Computed values

[HSE06+D3(BJ)] Cu₂SbPS₈ (No. 5): calculated Eg = 1.54 eV
[r2SCAN+D4] KSbS₂ (No. 15), [010] axis strained by +1.5%, remaining dimensions unchanged: calculated Eg = 1.82 eV [experiment: unstrained KSbS2 (C2/c): band gap 1.67 eV (polycrystal, 300 K, database entry flagged as not calculated)]